formula	symmetry	system	observed	theory	remark	result
BaSrSnTiO6	F-43m, No. 216	-	-	HSE	-	calculated band gap 4.76 eV
Ta4InC2As	P-6m2, No. 187	antimony substituting for arsenic, 1 out of 4	-	HSE	-	substitution energy 1.84 eV
HfTa5Mo6	Immm, No. 71	(001) slab, thickness t = 20.4 Å	-	GGA-PBEsol	-	work function 4.74 eV
Cs2TcBr4I2	I4/mmm	-	-	r²SCAN	-	volume 36.9 Å³/atom
LaRhAl4Si2	P4/mmm	neutral C interstitial, 32-atom cell	-	optB88-vdW	-	density of states within about 0.4 eV of the Fermi level 0.278 states/eV per atom
Zn4S3Te	R3m, No. 160	(11-20) slab, thickness t = 5.9 Å	-	MACE-MPA-0 (machine-learned potential)	-	surface energy 0.31 J/m2
BaPtTeO6	P312, No. 149	-	-	HISS	-	calculated smallest direct gap 5.009 eV
LaN2	C2/c, No. 15	-	-	MACE-MPA-0 (machine-learned potential)	-	shear modulus (Hill average) 30.27 GPa; Young's modulus (Hill average) 78.30 GPa; Poisson's ratio (Hill average) 0.293; longitudinal speed of sound in a polycrystal 4.204 km/s; transverse speed of sound in a polycrystal 2.273 km/s; elastic Debye temperature 301.2 K
Au2Cu2Sn	P4/mbm, No. 127	-	-	r²SCAN	-	density of states within about 0.2 eV of the Fermi level 0.231 states/eV per atom
La3Zn2Al	P4/mmm, No. 123	(110) slab, thickness t = 13.0 Å	-	r2SCAN+SOC	-	density of states within about 0.2 eV of the Fermi level 0.796 states/eV per atom
NbWS4	Cm	-	-	rev-vdW-DF2	-	formation energy -1.09 eV/atom
AgInS2	Pna21	(100) surface, 3.5 Å film	bulk AgInS2 (Pna21): band gap 1.94 eV (powder, diffuse reflectance)	HSEsol	-	calculated band gap 3.06 eV
CaCuO2	Cmmm, No. 65	neutral vacancy on the calcium sublattice, supercell size: 32 atoms	-	GGA-PBEsol	-	density of states within about 0.4 eV of the Fermi level 0.628 states/eV per atom
Zr2MoN3	C2/m, No. 12	(100) slab, thickness t = 5.7 Å	-	BEEF-vdW	-	work function 3.59 eV
H8CdCuO4Cl4	P-1, No. 2	-	-	HSE	doubtful	calculated widest gap near the Fermi level 3.310 eV
Ta10W	C2/m, No. 12	-	-	EAM (force field)	-	shear modulus (Hill average) 73.97 GPa; Young's modulus (Hill average) 197.7 GPa; Poisson's ratio (Hill average) 0.336; longitudinal speed of sound in a polycrystal 4.210 km/s; transverse speed of sound in a polycrystal 2.090 km/s; elastic Debye temperature 267.6 K
TaNi7As2	I4/mmm, No. 139	-	-	r²SCAN	-	density of states within about 0.4 eV of the Fermi level 0.663 states/eV per atom
laurionite-type BaHOI	-	calcium substituting for barium, 1 out of 8	-	PET-OMat-S (machine-learned potential)	-	substitution energy 0.26 eV
CsZn4P3	P4/mmm, No. 123	strontium substituting for cesium, 1 out of 4	-	HSE	-	calculated widest gap near the Fermi level 0.405 eV; calculated gap between filled and empty levels 0.000 eV
Pd2NiGe4	R-3m, No. 166	(11-20) slab, thickness t = 9.6 Å	-	HSE12s	doubtful: it includes the strain energy of another functional's geometry	surface energy 0.98 J/m2
HgP2	P4_32_12, No. 96	(001) slab, thickness t = 19.6 Å	-	GGA-PBEsol	-	ionization energy 4.82 eV
Hf4S4SeTe3	P3m1, No. 156	phosphorus substituting for sulfur (site 2 of 4), 1 out of 12	-	HSE06+D3(BJ)	-	substitution energy 2.53 eV
indium titanate (In2TiO5)	Cmcm, No. 63	neutral titanium interstitial, pure-element reservoirs, 32-atom supercell	-	SevenNet-0 (machine-learned potential)	-	formation energy -1.57 eV
Ta4C2SbAs	P-6m2, No. 187	aluminum substituting for arsenic, 1 out of 4	-	GGA-PBEsol	-	substitution energy 1.47 eV